Computed values

crystal; symmetry; case; theory; remark; result; observed
AsCu6SbSe8; Amm2, no. 38; -0.75% biaxial strain in the (001) plane; r²SCAN; -; "DOS near EF (about ±0.4 eV) 0.331 states/eV per atom; strain energy per atom 0.620 meV/atom; mean in-plane stress (negative in compression) -0.556 GPa"; -
Ag2LiSn; Pm-3m, no. 221; -; PW91; doubtful: it includes the strain energy of another functional's geometry; E_form -0.18 eV atom⁻¹; -
Gd2MgO6Pt; P21/c, no. 14; -; PBE+U; -; E_form -2.89 eV atom⁻¹; -
La2Zr2O7; Fd-3m; +1% uniaxial strain along [111], other dimensions held; GGA-PBEsol; -; "average nearest-neighbour interatomic distance 2.163 angstrom; shortest La–X distance (X in the first shell) 2.330 angstrom; first-shell La bond distance (max.) 2.638 angstrom"; -
Al5Co2CuMnPt; Pm, no. 6; -; PET-OMat-S (machine-learned potential); without LO-TO splitting; highest phonon wavenumber at q = 0 (without LO–TO splitting) 379 cm-1; -
ferric bromide; R-3, no. 148; +2.4% biaxial strain in the (0001) plane; r2SCAN+rVV10; -; calculated energy band gap 1.15 eV; -
AsCa2H3O6; P-62m, no. 189; -; r²SCAN; doubtful: two programs disagree under PBEsol; average distance from the As site to its 3 nearest neighbors 1.626 angstrom; -
GeO8Zr3; Cmmm, no. 65; -; HSE06@PBE; -; calculated direct gap Eg,dir 4.047 eV; -
B2 MnNi; -; -; revPBE; -; net magnetic moment μ 2.16 μ_B/atom; -
In4GaAl2Sb7; R3m; -; MACE-MPA-0 (machine-learned potential); without LO-TO splitting; highest phonon wavenumber at q = 0 (without LO–TO splitting) 282 cm-1; -
GaN5Sc3Y; R3m, no. 160; on the lattice of YSc3InN5; GGA-PBE; -; average electron effective mass 0.32 m₀; -
MgInAlO4; Imma; +2% uniaxial strain along [001], other dimensions held; BLYP; -; "strain energy per atom 2.918 meV/atom; applied uniaxial stress (σ > 0 for tension) 4.007 GPa"; -
B20 manganese monosilicide; -; +3% biaxial strain in the (111) plane; GGA-PBE; -; "unit-cell parameter a 4.585 angstrom; ρ_calc 5.731 g/cm3; average nearest-neighbour interatomic distance 2.309 angstrom; shortest Si–X distance (X in the first shell) 2.258 angstrom; first-shell Si bond distance (max.) 2.902 angstrom; out-of-plane strain ε⊥ for the (111) orientation -1.644 %"; unstrained MnSi (cubic, P213): a = 4.557 Å, density 5.9 g/cm³
WMoSe2Te2; P3m1; -2.4% uniaxial strain along [1-100], other dimensions held; BLYP; -; calculated energy band gap 0.41 eV; -
Al2O6RuSc; R3, no. 146; -; PET-OMat-S (machine-learned potential); without LO-TO splitting; highest phonon wavenumber at q = 0 (without LO–TO splitting) 666 cm-1; -
Ta4Al3Ru; Im-3m; -; r²SCAN; -; E_form -0.01 eV atom⁻¹; -
AlAs3Ga2; Cm, no. 8; Cm order with 50% unlike pairs; GGA-PBE; -; energy relative to the Cm ordering with 44% unlike pairs 0.310 meV/atom; -
scandium tantalate; Pmn21, no. 31; -; GGA-PBE; -; mean atomic volume 19.6 Å³ per atom; -
Cu3Au-type Pt3Zn; -; -; rev-vdW-DF2; without LO-TO splitting; highest phonon wavenumber at q = 0 (without LO–TO splitting) 192 cm-1; -
PbTl; R-3m, no. 166; -; GGA-PBEsol; -; Debye temperature from elastic wave velocities 87.17 K; -
AgIn; P3m1, no. 156; +1.6% uniaxial strain along [0001]; r²SCAN; doubtful; DOS near EF (about ±0.2 eV) 0.309 states/eV per atom; -
HfO8Ti3; C2/m, no. 12; +3% uniaxial strain along [010]; GFN1-xTB (tight binding); -; calculated direct gap Eg,dir 1.362 eV; -
Al2Mo3Nb3; Pmm2, no. 25; -0.8% uniaxial strain along [100]; GGA-PBEsol; -; "DOS near EF (about ±0.2 eV) 0.893 states/eV per atom; strain energy per atom 1.081 meV/atom; applied uniaxial stress (σ > 0 for tension) -2.501 GPa"; -
alpha-LiFeO2-type lithium indium oxide; -; -1.2% biaxial strain in the (001) plane; HSE06@PBE; -; calculated energy band gap 3.28 eV; LiInO2 (I41/amd): optical gap 4.0 eV (from a Tauc plot, at an unstated temperature, by diffuse reflectance, on a powder)